{"formula": "MoMnB2", "sg": "No. 109", "case": "nonmagnetic calculation", "xc": "r2SCAN", "rigidity modulus [GPa]": 137, "Young's modulus of elasticity [GPa]": 359}
{"formula": "Co5F12", "sg": "No. 2", "xc": "r2SCAN+U", "remark": "the magnetic order is undecided", "maximum local moment m_max [Bohr magnetons]": 3.09, "volume magnetization μ_0M [T]": 0.49, "abs((N_↑ − N_↓)/(N_↑ + N_↓)) at E_F [%]": 100, "energy advantage of parallel spin alignment over the best alternative arrangement [meV per magnetic atom]": -27}
{"formula": "Fe2Pd3Pt3", "sg": "No. 47", "xc": "PBE", "heat of formation [eV per atom]": -0.16}
{"formula": "Bi2TeS2", "sg": "No. 12", "xc": "r2SCAN+D4", "heat of formation [eV per atom]": -0.32}
{"formula": "CaLu2O4", "sg": "R-3m", "xc": "r2SCAN", "density [g/cm³]": 8.23, "energy above the convex hull of competing phases [meV/atom]": 63, "energy of cohesion [eV per atom]": 6.77, "experiment": "CaLu2O4 (CaFe2O4 type, Pnma): density 8.09 g/cm³ (single crystal, X-ray diffraction)"}
{"formula": "NiS", "sg": "No. 84", "xc": "PBE", "density [g/cm³]": 5.13, "energy of cohesion [eV per atom]": 4.24, "electronic DOS g(E_F) [per eV per atom]": 0.15, "experiment": "NiS (phase not stated): density 5.5 g/cm³ (298 K, hexagonal), cohesive energy 797 kJ/mol (heats of formation)"}
{"formula": "Mn2FeO6", "sg": "No. 1", "xc": "r2SCAN+U", "remark": "the magnetic order is undecided", "net magnetization [μ_B/atom]": 0.44}
{"formula": "CaPt4Si3", "sg": "No. 123", "xc": "r2SCAN", "heat of formation [eV per atom]": -0.90}
{"formula": "HgAsO3", "sg": "No. 162", "xc": "r2SCANh", "calculated VBM–CBM gap [eV]": 2.60}
{"formula": "Th2CH3", "sg": "No. 164", "xc": "r2SCAN", "calculated VBM–CBM gap [eV]": 0.00}
{"formula": "Nb3Tl", "sg": "No. 223", "xc": "r2SCAN", "net magnetization [μ_B/atom]": 0.00}
{"formula": "Ag2TeS3", "sg": "No. 9", "xc": "r2SCANh", "net magnetization [μ_B/atom]": 0.00}
{"formula": "Hf6Co23", "sg": "No. 225", "xc": "r2SCAN", "average volume per atom [Å^3/atom]": 12.8}
{"formula": "ZrHgZn", "sg": "No. 194", "xc": "PBEsol", "average volume per atom [Å^3/atom]": 18.4}
{"formula": "KPrSiS4", "sg": "No. 4", "xc": "HSEsol", "remark": "4f levels left out", "calculated minimum direct band gap [eV]": 3.58}
{"formula": "WMoF6", "sg": "No. 123", "xc": "HSE06", "calculated VBM–CBM gap [eV]": 2.99}
{"formula": "CoF2·2H2O", "sg": "No. 44", "xc": "constrained RPA (on PBEsol's bands without spin)", "cRPA Hubbard U for the frontier d bands [eV]": 7.3, "Hund's exchange J_H of the frontier d bands from constrained RPA [eV]": 0.62, "U/W for the frontier d manifold in the constrained random-phase approximation": 3.28, "interionic electron-transfer cost normalised to the hopping-induced spread of the orbitals": 9.03}
{"formula": "AcCuCl4", "sg": "I41/a", "xc": "r2SCAN+rVV10", "heat of formation [eV per atom]": -2.13}
{"formula": "NbPdSi", "sg": "Pnma", "xc": "r2SCAN", "heat of formation [eV per atom]": -0.71}
{"formula": "KCaBr3", "sg": "No. 221", "xc": "G0W0 with the Bethe-Salpeter equation (from r2SCAN)", "remark": "estimated for the indirect exciton, with the direct one at 6.36 eV", "calculated optical band gap (G0W0-BSE) [eV]": 6.03}
{"formula": "KMn4AsTe3", "sg": "Amm2", "case": "transition: Néel", "xc": "r2SCAN linear response, mean field", "mean-field Néel temperature T_N from linear-response theory [K]": 1067}
{"formula": "Fe11Co3Pd2", "sg": "No. 221", "xc": "r2SCAN", "calculated VBM–CBM gap [eV]": 0.00}
{"formula": "CsCuWS4", "sg": "No. 82", "xc": "PBE", "density [g/cm³]": 4.12, "energy above the convex hull of competing phases [meV/atom]": -24, "energy of cohesion [eV per atom]": 4.34}
{"formula": "NbSe2", "sg": "No. 187", "xc": "vdW-DF-cx", "average volume per atom [Å^3/atom]": 21.3, "experiment": "NbSe2 (R3m): volume 21.62 Å³/atom (diffraction)"}
{"formula": "Cs2CuTaS4", "sg": "Fddd", "xc": "HSEsol", "average volume per atom [Å^3/atom]": 30.3}
{"formula": "Rb2NaIrBr6", "sg": "No. 225", "case": "nonmagnetic calculation", "xc": "r2SCAN", "average volume per atom [Å^3/atom]": 31.0}
{"formula": "Na2Fe2Cl9", "sg": "P-1", "xc": "r2SCAN+rVV10", "density [g/cm³]": 2.29, "energy above the convex hull of competing phases [meV/atom]": 106, "energy of cohesion [eV per atom]": 3.13}
{"formula": "VCoOsBe", "sg": "No. 216", "xc": "r2SCAN", "average volume per atom [Å^3/atom]": 11.4}
{"formula": "K2TaTcN4", "sg": "P21", "xc": "r2SCAN+rVV10", "heat of formation [eV per atom]": -0.63}
{"formula": "TaCoAs", "sg": "No. 62", "xc": "r2SCAN", "average volume per atom [Å^3/atom]": 13.8}
{"formula": "NaCuMn2F8", "sg": "No. 2", "xc": "r2SCAN+U", "density [g/cm³]": 3.88, "energy above the convex hull of competing phases [meV/atom]": 7}
{"formula": "Ti2TaB6", "sg": "No. 166", "xc": "r2SCAN", "density [g/cm³]": 7.23, "energy above the convex hull of competing phases [meV/atom]": -12, "energy of cohesion [eV per atom]": 7.06, "electronic DOS g(E_F) [per eV per atom]": 0.22}